Simulation summary

AsCoRh [Pnma, orthorhombic] was studied in PBE, where its V/N equals 13.2 Å³/atom. In the lab, it shows a volume of 12.99 Å³/atom (diffraction).
RuSSb [P2$_1$/c, monoclinic] was studied in HSE06, where its calculated bandgap energy equals 1.69 eV.
L12 NiPt3 [Pm-3m] was studied in PBEsol, where its heat of formation equals -0.06 eV atom⁻¹.
Within r²SCAN, KS$_2$Y [R$\bar{3}$m, rhombohedral] is found to have a hole eff. mass (directional harmonic avg.) of 0.602 m0.
Ruddlesden-Popper MoO$_4$Sr$_2$ (at p = 2 GPa) was studied in LDA, where its average DOS within approximately ±0.2 eV of the Fermi level equals 0.344 states/eV per atom.
Within WC, O$_4$TaV [I$\bar{4}$m2, tetragonal] (spin polarization neglected) (remark: doubtful: it includes the strain energy of another functional's geometry) is found to have a relative energy vs. FM start of 363.8 meV per V atom.
Within PET-MAD-S 1.6+D3(BJ) (machine-learned potential), BiClTe [P6$_3$mc, hexagonal] (+2% isotropic strain within the (0001) plane) is found to have a softest optical mode frequency at q = 0 (negative if unstable) of 20.61 cm-1.
Within PBE+D3(BJ), Cl$_4$N$_4$SnTi$_3$ [Cmm2, orthorhombic] is found to have a V/N of 17.3 Å³/atom.
Within BLYP, 2H-Si$_{0.5}$Ge$_{0.5}$ (uniaxially strained by +2.4% along [11$\bar{2}$0]) is found to have a V/N of 23.6 Å³/atom.
TiCoCuAl [P4mm] was studied in PET-OMat-S (machine-learned potential), where its polycrystalline shear modulus in the Voigt-Reuss-Hill approximation equals 57.92 GPa, its Hill Young's modulus E$_H$ equals 152.3 GPa, its elastic tensor component C$_{11}$ equals 181.1 GPa, its elastic tensor component C$_{12}$ equals 103.7 GPa, its elastic tensor component C$_{13}$ equals 120.6 GPa and its elastic tensor component C$_{33}$ equals 185.3 GPa.
Au$_2$O$_3$ [Fdd2, orthorhombic] (at p = 4 GPa) was studied in HSE06@PBE, where its calculated smallest valence-to-conduction band gap at the same k-point equals 2.815 eV.
Within PET-OMat-S (machine-learned potential), ordered Mg$_{0.5}$Zn$_{0.5}$F$_2$ [P$\bar{4}$2$_1$m, tetragonal] (+3% isotropic strain within the (001) plane) is found to have a V/N of 12.2 Å³/atom.
In3AlSb4 [Pmm2] was studied in PBE0@PBE, where its calculated bandgap energy equals 1.32 eV.
Within PBEsol, Ba$_2$CuH$_6$ [Cmce, orthorhombic] is found to have a density of 4.839 g/cc, an average nearest-neighbour interatomic distance of 2.052 Å, a lattice constant a of 14.60 Å, a b lattice parameter of 5.686 Å, a lattice parameter c of 5.690 Å and a mean Cu-site bond distance (CN = 4) of 1.653 Å.
A freestanding sheet of ordered GeS$_{0.5}$Se$_{0.5}$ (biaxial in-plane strain ε = +4%) was studied in LDA, where its strain energy equals 24.41 meV atom⁻¹ and its avg. in-plane σ$_{2D}$ (tension > 0) equals 2.280 N/m.
Within PBEsol, LaPd$_2$ [P6/mmm, hexagonal] (+2% isotropic strain within the (0001) plane) is found to have an average DOS within approximately ±0.2 eV of the Fermi level of 0.580 states/eV per atom, a ⟨v$_F$⟩ of 4.234 10⁵ m/s and a mean in-plane stress (negative in compression) of 3.853 GPa.
Within LDA, CsCl-type CoFe (uniaxially strained by +1.6% along [001]) is found to have an average DOS within approximately ±0.2 eV of the Fermi level of 0.943 states/eV per atom, a ⟨v$_F$⟩ of 3.065 10⁵ m/s, a spin polarization ratio near the Fermi energy of -65.12 %, a maximum local spin moment of 2.529 μB, a strain energy of 0.797 meV atom⁻¹ and a tension-positive uniaxial stress of 1.665 GPa. When unstrained CoFe (Pm-3m) is measured, the ordered moment is 2.9 μB (for Fe).
DyRuSi [Pnma, orthorhombic] was studied in r²SCAN, where its magnetic moment per atom equals 1.73 μB/atom.
Within HSE06@PBE, a sheet of Ga3N3H2 is found to have a calculated smallest valence-to-conduction band gap at the same k-point of 2.462 eV.
Within LDA (VWN), β-O$_2$Pb (under uniaxial strain of -3% in the [001] direction, other dimensions fixed) is found to have a calculated bandgap energy of 0.00 eV. Measurements on unstrained O2Pb (β, P42/mnm) find an optical gap of 1.7 eV.
Within AM05, beta-tridymite O$_2$Si (biaxially strained by +2.4% in the (0001) plane, cell otherwise fixed) is found to have an electron effective mass of 0.93 m0. In experiments on O2Si (amorphous), the electron mass is 0.5 m_e (film, tunnelling effective mass, thermally grown thin oxide, Fowler-Nordheim tunnelling).
Within r²SCAN, ZrTa2C3 [P-3m1] is found to have a softest optical mode frequency at q = 0 (negative if unstable) of 96.22 cm-1.
Within r²SCAN, Cd$_3$Hg$_3$STe$_5$ [Pmmm, orthorhombic] (at p = 6 GPa) is found to have an average DOS within approximately ±0.4 eV of the Fermi level of 0.287 states/eV per atom.
Within PBEsol, Cr$_2$O$_3$ [R$\bar{3}$c, rhombohedral] (-2% isotropic strain within the (0001) plane) is found to have a maximum local spin moment of 2.369 μB, a strain energy of 5.903 meV atom⁻¹ and a mean in-plane stress (negative in compression) of -4.787 GPa. Experiment gives unstrained Cr2O3 (R-3c) an ordered moment of 2.48 μB (for Cr, spherical neutron polarimetry).
HfO$_5$W [C2, monoclinic] was studied in r²SCAN, where its heat of formation equals -2.93 eV atom⁻¹.
N$_4$Nb$_2$TaZr [R$\bar{3}$m, rhombohedral] was studied in PBEsol, where its lattice constant a equals 3.128 Å, its lattice parameter c equals 30.59 Å, its density equals 9.879 g/cc and its average nearest-neighbour interatomic distance equals 2.193 Å.
Within MACE-MPA-0 (machine-learned potential), GeHfO$_4$ [P$\bar{4}$m2, tetragonal] is found to have a softest optical mode frequency at q = 0 (negative if unstable) of 37.38 cm-1.
O$_4$TiW [Cmmm, orthorhombic] was studied in PBEsol, where its distance from oxygen to the furthest atom in its first coordination sphere equals 2.013 Å.
O$_4$SiZr [P321, trigonal] (fixed GeSiO$_4$ cell) was studied in r²SCAN, where its electron effective mass equals 0.60 m0.
AlAs$_6$In$_5$ [Cm, monoclinic] was studied in PBEsol, where its calculated bandgap energy equals 0.00 eV.
Within PBEsol, HgBa2Ca2Cu3O8 [P4/mmm] is found to have a V/N of 14.6 Å³/atom.
Ba [Fm$\bar{3}$m, cubic] was studied in PBE+D3(BJ), where its average DOS within approximately ±0.2 eV of the Fermi level equals 1.674 states/eV per atom, its polycrystalline shear modulus in the Voigt-Reuss-Hill approximation equals 4.29 GPa, its Hill Young's modulus E$_H$ equals 11.00 GPa, its elastic tensor component C$_{11}$ equals 9.62 GPa, its elastic tensor component C$_{12}$ equals 7.78 GPa and its elastic tensor component C$_{44}$ equals 10.33 GPa. In the lab, Ba (Im-3m) shows a shear modulus of 5 GPa. In the lab, Ba (bcc, Im-3m) shows a Young's modulus of 13 GPa.